Gd$_3$In$_5$O$_{12}$ (Ia-3d, cubic) | r²SCAN | ΔH$_f$ -2.47 eV atom⁻¹
antiperovskite Co$_3$SnC, vacancy: C | r2SCAN, with the LDA for the positron | bulk positron lifetime 105 ps
Ag$_2$SiSe$_3$ (Cmc2$_1$, orthorhombic), (010)-oriented surface | r²SCAN | E$_{surf}$ 0.21 J/m^2
double perovskite Ba$_2$MnMoO$_6$ | r2SCAN+U | r2SCAN+U BTE phonon MFP at 50% thermal conductivity accumulation at 300 K 9.1 nm | four-phonon scattering fraction for heat-carrying modes at 300 K from the Boltzmann transport equation with r2SCAN+U 14.6 % | increase in κ$_L$ for isotopically pure versus natural material at 300 K in r2SCAN+U 0.55 %
Ba$_2$Zr$_7$O$_{16}$ (R-3, rhombohedral) | HSE06 | phonon thermal conductivity along a at 300 K from the BTE with HSE06 force constants 4.32 W m⁻¹ K⁻¹ | lattice thermal conductivity along the b axis at 300 K from the Boltzmann transport equation with HSE06 4.32 W m⁻¹ K⁻¹ | lattice thermal conductivity along the c axis at 300 K (BTE, HSE06) 5.66 W m⁻¹ K⁻¹ | phonon MFP at 50% of cumulative κ$_L$ at 300 K from the HSE06 Boltzmann transport equation 33.1 nm | isotropic average of κ$_l$ at 300 K in the absence of isotopic disorder (HSE06 Boltzmann transport calculation) 4.78 W m⁻¹ K⁻¹ | four-phonon scattering fraction for heat-carrying phonons at 300 K (BTE, HSE06) 4.4 %
Sm2PdAs2 (P63/mmc) | the Hubbard-I limit (on PBEsol, with multiplets scaled to measurement) | valence of the f ion in the Hubbard-I limit 3 | valence-band-to-f charge-transfer energy in the Hubbard-I approximation 1.7 eV
U$_2$Ge$_3$Si$_3$ (Pmmm, orthorhombic) | r²SCAN | max. atomic moment 1.39 μB | magnetic polarization J 0.00 T | spin polarization ratio at the Fermi energy (absolute value) 0.00 % | energy gain of the FM state over the most stable alternative spin configuration -71 meV per magnetic atom
ferroelectric LiNbO$_3$ (R3c, rhombohedral) | r²SCAN | ΔH$_f$ -2.81 eV atom⁻¹ [lab value: formation enthalpy -2.774 eV/atom]
B2 ScPt (Pm-3m), (110) surface | PBEsol | E$_{vac}$ − E$_F$ 3.69 eV
C15 HoPt$_2$ | r²SCAN | crystal density 16.71 g/cm^3 | decomposition energy (negative if stable) 61 meV atom⁻¹ | DOS at the Fermi level 0.49 per eV per atom
Hf$_4$CN$_3$ (R-3m, rhombohedral) | Eliashberg theory (on r2SCAN's linear response, with PBEsol's spin-orbit correction) | ξ$_{clean}$ (r²SCAN, incl. spin-orbit coupling correction, if any) 120 nm | r2SCAN λ⟨ω²⟩ with spin-orbit correction where applied 1062 meV² | Allen-Dynes logarithmic average frequency ω$_{ln}$ (r2SCAN, any SOC correction included) 25.5 meV
Zr6MnTe2 (P-62m), wavelength: 633, thickness: 10 | r²SCAN | b* (yellowness/blueness) 5 | C* 5 | α$_{sol}$ (flat surface) 43 % | visible light transmittance of a film 10 nm thick 22 % | width of the energy window where the principal components of Re ε differ in sign 0.00 eV | 633 nm reflectivity contrast between light polarizations 6 points
Bi$_2$ZnO$_4$ (C2/m, monoclinic) | r2SCAN+rVV10 | net spin moment 0.00 μB per atom
Pr$_2$Pt$_2$In (P4/mbm, tetragonal), (210)-oriented surface | PBEsol | E$_{surf}$ 1.21 J/m^2
Zn$_3$Al$_2$SeS$_5$ (Cm, monoclinic) | a fit to the RPA's screening (on r2SCAN's bands) | screening parameter 1.24 Å⁻¹
Sr4IrO6 (R-3c) | r²SCAN | cell volume per atom 14.8 Å^3/atom [lab value: volume 14.79 Å³/atom (diffraction)]
Ba$_2$W$_2$N$_5$ (C2/m, monoclinic) | r2SCAN+rVV10 | mean free path above which phonons carry half of the heat at 300 K (Boltzmann transport, r²SCAN) 4.1 nm | proportion of heat-carrying phonon scattering due to four-phonon interactions in an r2SCAN BTE calculation at 300 K 22.6 %
SrMgPd (Pnma) | r²SCAN | ΔH$_f$ -0.54 eV atom⁻¹
beta-Li$_3$TaO$_4$ | r²SCAN | cell volume per atom 9.3 Å^3/atom [lab value: volume 9.39 Å³/atom (diffraction)]
Sc3PtSi3 (Pnma), (001) surface | r²SCAN | E$_{vac}$ − E$_F$ 3.69 eV
CdSiN$_2$ (Pna2$_1$, orthorhombic), reaction: release_N2 | the RPA on a reaction (on r2SCAN's orbitals) | RPA N$_2$ release energy -0.40 eV per molecule
CaB$_2$C$_2$ (I4/mcm, tetragonal) | r²SCAN | bulk modulus B 142 GPa
SiSe (Cmcm, orthorhombic), (010)-oriented surface | r²SCAN | E$_{surf}$ 0.04 J/m^2
pyrite CoS$_2$ | r²SCAN | ΔH$_f$ -0.46 eV atom⁻¹ [lab value: formation enthalpy -150.9 kJ/mol (cattierite, 298 K)]
Ga3O3N (R-3m) | HSE06 | calculated energy gap 3.47 eV
B1 ScSb | the Boltzmann equation for a metal (on r2SCAN's electron-phonon coupling, with PBEsol's spin-orbit correction) | conduction-electron mean free path at 300 K calculated with r2SCAN plus any correction for spin-orbit interaction 28.2 nm | phonon contribution to the electrical resistivity at 300 K at the r2SCAN level, with any spin-orbit coupling (SOC) correction included 17.91 micro-ohm cm | ρ(300 K) for 8 nm × 8 nm wire (r2SCAN, SOC-corrected where applicable) 65.5 micro-ohm cm | electron momentum relaxation time at 300 K (Drude model) 41.0 fs | maximum-to-minimum directional resistivity ratio from r2SCAN with any spin-orbit coupling correction 1.00 | ρ$_{ph}$(300 K) along the best-conducting direction (r2SCAN, SOC-corrected where applicable) 17.91 micro-ohm cm
half-Heusler GdPdBi | Meep, on r2SCAN with the gap of HSE06 | wire-grid extinction ratio (ER) at λ = 365 nm 31.0 dB | wire-grid polarizer transmittance at 365 nm 65 %
I-Cu$_2$WS$_4$ | r2SCAN+rVV10 | shear modulus G 22 GPa | Young's modulus E 53 GPa
Ca$_3$NbO$_6$ (Cmc2$_1$, orthorhombic) | r²SCAN | shear modulus G 33 GPa | Young's modulus E 86 GPa
LiHgPO4 (P-421m) | r2SCANh | ΔH$_f$ -1.96 eV atom⁻¹
Sc$_4$Pt$_3$Ga (R-3m, rhombohedral) | r2SCAN, from the optical spectrum | intraband plasma energy ħω_p 4.56 eV
AgZn3GaS5 (P1) | strained cells' levels (r2SCAN, without spin-orbit coupling) | hole deformation potential 2.0 eV